Calculated properties

1. Mg1 O6 Sn2 Zn1 (R3): SevenNet-0 (machine-learned potential) elastic constant C44 38.55 GPa, Poisson's ratio (Hill average) 0.341, longitudinal speed of sound in a polycrystal 5.961 km/s, transverse speed of sound in a polycrystal 2.932 km/s, elastic Debye temperature 430.2 K
2. Al2 N5 Sc2 Y1 (R3m): MACE-MPA-0 (machine-learned potential) elastic constant C44 123.5 GPa, Poisson's ratio (Hill average) 0.248, longitudinal speed of sound in a polycrystal 8.910 km/s, transverse speed of sound in a polycrystal 5.155 km/s, elastic Debye temperature 768.3 K
3. Co1 Ni2 Pt1 (R-3m): EAM (force field) elastic constant C44 54.87 GPa, Poisson's ratio (Hill average) 0.353, longitudinal speed of sound in a polycrystal 4.492 km/s, transverse speed of sound in a polycrystal 2.141 km/s, elastic Debye temperature 314.2 K
4. ordered Mg0.5Hg0.5O (P3m1): PET-OMat-S (machine-learned potential) elastic constant C44 25.57 GPa
5. CuAu-ordered In0.5Ga0.5Sb: PET-MAD-S 1.6+D3(BJ) (machine-learned potential) elastic constant C44 31.74 GPa, Poisson's ratio (Hill average) 0.279, Vickers hardness (empirical estimate) 3.604 GPa, longitudinal speed of sound in a polycrystal 3.709 km/s, transverse speed of sound in a polycrystal 2.053 km/s, elastic Debye temperature 215.9 K
6. tetragonal rutile tin dioxide, initial structure: Imma: DFT (LDA) elastic constant C44 83.50 GPa, energy relative to the rutile structure -0.08 meV/atom; vs lab value: C44 = 103.1 GPa (cassiterite (rutile structure), 298 K)
7. Br6 Cs2 Cu1 Sc1 (P4/mmm): PET-OMAD-S (machine-learned potential) elastic constant C44 10.26 GPa
8. C1 N2 Nb1 W2 (P-6m2): PET-OMAD-S (machine-learned potential) elastic constant C44 209.4 GPa, Poisson's ratio (Hill average) 0.255, longitudinal speed of sound in a polycrystal 6.802 km/s, transverse speed of sound in a polycrystal 3.902 km/s, elastic Debye temperature 592.1 K
9. NaLiNbO2 (P3m1): MACE-MPA-0 (machine-learned potential) elastic constant C44 11.45 GPa
10. ordered IrGe0.25Si0.75 (R3): PET-OMat-S (machine-learned potential) elastic constant C44 70.18 GPa
11. Co2 Ru1 Si6 (I4/mmm): PET-OMat-S (machine-learned potential) elastic constant C44 81.17 GPa, Poisson's ratio (Hill average) 0.337, longitudinal speed of sound in a polycrystal 6.705 km/s, transverse speed of sound in a polycrystal 3.321 km/s, elastic Debye temperature 464.3 K
12. cadmium indium sulfide (CdIn2S4) (I-4): MACE-MPA-0 (machine-learned potential) elastic constant C44 26.79 GPa, Poisson's ratio (Hill average) 0.269, longitudinal speed of sound in a polycrystal 3.602 km/s, transverse speed of sound in a polycrystal 2.025 km/s, elastic Debye temperature 223.7 K; vs lab value: CdIn2S4 (phase not stated): Debye temperature = 308 K (70 K, calorimetric, effective value at the stated temperature)
13. Al1 N4 Sc2 Y1 (P4/mmm): DFT-PBEsol elastic constant C44 150.1 GPa, Poisson's ratio (Hill average) 0.201, longitudinal speed of sound in a polycrystal 9.027 km/s, transverse speed of sound in a polycrystal 5.522 km/s, elastic Debye temperature 804.0 K
14. Cr3 P1 (I-42m): PET-OMat-S (machine-learned potential) elastic constant C44 106.6 GPa
15. hexagonal barium bromide: PET-OMAD-S (machine-learned potential) elastic constant C44 14.38 GPa
16. B1 In1 P2 (P-4m2): DFT-PBEsol elastic constant C44 69.91 GPa, Poisson's ratio (Hill average) 0.267, Vickers hardness (empirical estimate) 8.408 GPa, longitudinal speed of sound in a polycrystal 6.276 km/s, transverse speed of sound in a polycrystal 3.540 km/s, elastic Debye temperature 451.4 K
17. ordered Cd0.5Mg0.5Te (P3m1): PET-OMat-S (machine-learned potential) elastic constant C44 10.89 GPa, Poisson's ratio (Hill average) 0.337, longitudinal speed of sound in a polycrystal 3.355 km/s, transverse speed of sound in a polycrystal 1.663 km/s, elastic Debye temperature 169.2 K
18. Cr1 N2 Nb1 (R-3m): SevenNet-l3i5 (machine-learned potential) elastic constant C44 74.51 GPa, Poisson's ratio (Hill average) 0.401, longitudinal speed of sound in a polycrystal 6.238 km/s, transverse speed of sound in a polycrystal 2.533 km/s, elastic Debye temperature 400.6 K
19. ScCd4 (I4/m): MACE-MPA-0 (machine-learned potential) elastic constant C44 17.60 GPa
20. La2Au2GeIn (P3m1): PET-MAD-S 1.6 (machine-learned potential) elastic constant C44 36.70 GPa, Poisson's ratio (Hill average) 0.350, longitudinal speed of sound in a polycrystal 3.334 km/s, transverse speed of sound in a polycrystal 1.603 km/s, elastic Debye temperature 183.1 K
21. Co (Fm-3m): DFT-PBEsol elastic constant C44 167.2 GPa, largest spin moment on one atom 1.704 μB, transverse speed of sound in a polycrystal 3.578 km/s, elastic Debye temperature 542.3 K; vs lab value: C44 = 92 GPa (298 K), Debye temperature = 410 K (cubic); Co (cubic close-packed (fcc), nanocrystalline, Fm-3m): ordered moment = 1.8 μB (film, 21.6 nm, for Co, 300 K, SQUID magnetometry); Co (hcp, P63/mmc): transverse speed of sound = 3037 m/s, or 3.037 km/s (polycrystal)
22. ordered Fe3Ge0.5Si0.5 (P4/mmm): PET-OMat-S (machine-learned potential) elastic constant C44 105.8 GPa
23. Co1 Cu3 (R-3m): EAM (force field) elastic constant C44 44.70 GPa, Poisson's ratio (Hill average) 0.323, longitudinal speed of sound in a polycrystal 4.815 km/s, transverse speed of sound in a polycrystal 2.460 km/s, elastic Debye temperature 361.9 K
24. In2Ga3AlAs6 (P3m1): DFT-PBEsol elastic constant C44 27.47 GPa, Poisson's ratio (Hill average) 0.274, Vickers hardness (empirical estimate) 5.023 GPa, longitudinal speed of sound in a polycrystal 4.546 km/s, transverse speed of sound in a polycrystal 2.537 km/s, elastic Debye temperature 289.5 K
25. Ag1 La1 Ni1 (P-6m2): vdW-DF elastic constant C44 21.53 GPa
26. TiN (Fm-3m), on the lattice of HfN: DFT-PBE elastic constant C44 127.8 GPa, Poisson's ratio (Hill average) 0.156, longitudinal speed of sound in a polycrystal 7.275 km/s, transverse speed of sound in a polycrystal 4.646 km/s, elastic Debye temperature 670.5 K; vs lab value: unstrained TiN (B1, Fm-3m): Debye temperature = 636 K (calorimetric, computed per mole of metal atoms only, low-temperature specific heat); unstrained TiN (cubic, Fm-3m): Poisson's ratio = 0.19
27. γ′-Fe2Ni2N: MACE-MPA-0 (machine-learned potential) elastic constant C44 83.82 GPa
28. Cu6 Ge1 Zn1 (P-6m2): PET-OMAD-S (machine-learned potential) elastic constant C44 44.72 GPa
29. Al1 O6 Ti1 Y2 (P4/mmm): SevenNet-l3i5 (machine-learned potential) elastic constant C44 60.22 GPa, Poisson's ratio (Hill average) 0.334, longitudinal speed of sound in a polycrystal 7.618 km/s, transverse speed of sound in a polycrystal 3.803 km/s, elastic Debye temperature 570.9 K
30. TiTaN2 (P3m1): SevenNet-l3i5 (machine-learned potential) elastic constant C44 38.08 GPa, Poisson's ratio (Hill average) 0.422, longitudinal speed of sound in a polycrystal 5.617 km/s, transverse speed of sound in a polycrystal 2.059 km/s, elastic Debye temperature 298.5 K
31. C1 Mg1 Se1 Si1 (R3m): MACE-MPA-0 (machine-learned potential) elastic constant C44 5.47 GPa, Poisson's ratio (Hill average) 0.373
32. As1 Co3 Mn3 P2 (P-62m): PET-OMat-S (machine-learned potential) elastic constant C44 77.82 GPa